Computed values

1. Ga3AlAs2Sb2 (Pmm2), +0.8% biaxial strain in the (100) plane: MACE-MPA-0+D3(BJ) (machine-learned potential) atomic volume 25.9 Å³ per atom
2. Ca2OS (R-3m): HSEsol atomic volume 17.7 Å³ per atom
3. rocksalt silver(I) bromide (Fm-3m): HSE06 atomic volume 24.8 Å³ per atom; vs experiment: volume 24.04 Å³/atom (diffraction)
4. ScB3N4 (Pm): HSE06 atomic volume 8.1 Å³ per atom
5. ordered Sn0.75Si0.25O2 (C2/m): PET-OMat-S (machine-learned potential) atomic volume 11.3 Å³ per atom
6. LaTaN2Se (P4mm): SCAN+rVV10 atomic volume 18.8 Å³ per atom
7. KZn4P3 (R-3m): PBEsol atomic volume 19.3 Å³ per atom; vs experiment: volume 20.19 Å³/atom (200 K, diffraction)
8. Nb4Au3 (P6/mmm): HSE06 atomic volume 17.7 Å³ per atom
9. Cu3AsS4 (P-43m), at 0.5 GPa: LDA atomic volume 17.6 Å³ per atom; vs experiment: Cu3AsS4 (Pmn21) at ambient pressure: volume 18.27 Å³/atom (diffraction)
10. MgPt2 (P-62m): PBEsol atomic volume 15.2 Å³ per atom
11. CaIn2SnO6 (R3), +0.75% biaxial strain in the (10-10) plane: PBEsol atomic volume 13.1 Å³ per atom
12. W2SnS3Se3 (Cm), +1.6% biaxial strain in the (001) plane: PET-OMat-S+D3(BJ) (machine-learned potential) atomic volume 21.0 Å³ per atom
13. Ru3RhSn8 (P422): MACE-MPA-0 (machine-learned potential) atomic volume 19.9 Å³ per atom
14. Ba2Au2SnAs (P-6m2): r2SCAN atomic volume 29.9 Å³ per atom
15. MgCuAgSiSe4 (I-4): HISS atomic volume 23.5 Å³ per atom
16. CsPbCO3F (P-6m2), +1% biaxial strain in the (0001) plane: r2SCAN atomic volume 18.3 Å³ per atom; vs experiment: unstrained CsPbCO3F (P-6m2): volume 18.35 Å³/atom (293 K, diffraction)
17. antiperovskite Ca3AuN: r²SCAN+SOC atomic volume 22.0 Å³ per atom; vs experiment: volume 22.42 Å³/atom (diffraction)
18. RbSiH2 (C2): mBEEF atomic volume 25.4 Å³ per atom
19. Ga5Al2As4Sb3 (R3m), -0.5% biaxial strain in the (10-10) plane: r²SCAN+D4 atomic volume 25.0 Å³ per atom
20. Rb3TeF (Pm-3m), +3% biaxial strain in the (001) plane: PET-OMAD-S (machine-learned potential) atomic volume 34.4 Å³ per atom
21. RbCrTeS (Cm): HSE06 atomic volume 26.6 Å³ per atom
22. WIr3 (Pm-3m): PBEsol atomic volume 14.3 Å³ per atom; vs experiment: WIr3 (P63/mmc): volume 14.35 Å³/atom (diffraction)
23. W2Mo2Si7Ge (I4mm): PET-MAD-S 1.6 (machine-learned potential) atomic volume 13.5 Å³ per atom
24. Sc2CuAg (P4/mmm): LDA atomic volume 17.3 Å³ per atom
25. LiMgZn3Al (R3m): vdW-DF2 atomic volume 18.1 Å³ per atom
26. LaPt2Zn2 (Fmmm): r²SCAN+D3(BJ) atomic volume 19.1 Å³ per atom
27. Ti3Se5Te (P3m1): BEEF-vdW atomic volume 24.5 Å³ per atom
28. YLuNi2Sb2 (P-4m2), 1 + 1 superlattice: PET-OMat-S (machine-learned potential) atomic volume 20.9 Å³ per atom
29. NiSnO3 (R-3), -0.75% uniaxial strain along [11-20]: HSE06 atomic volume 11.1 Å³ per atom
30. Zr2Ir3Cd2 (R-3m): mBEEF atomic volume 18.5 Å³ per atom
31. GaAlB3N5 (R3m): HSE06 atomic volume 7.8 Å³ per atom
32. ordered Ga0.6Al0.4N (I-4m2), at 6 GPa: r2SCAN atomic volume 10.7 Å³ per atom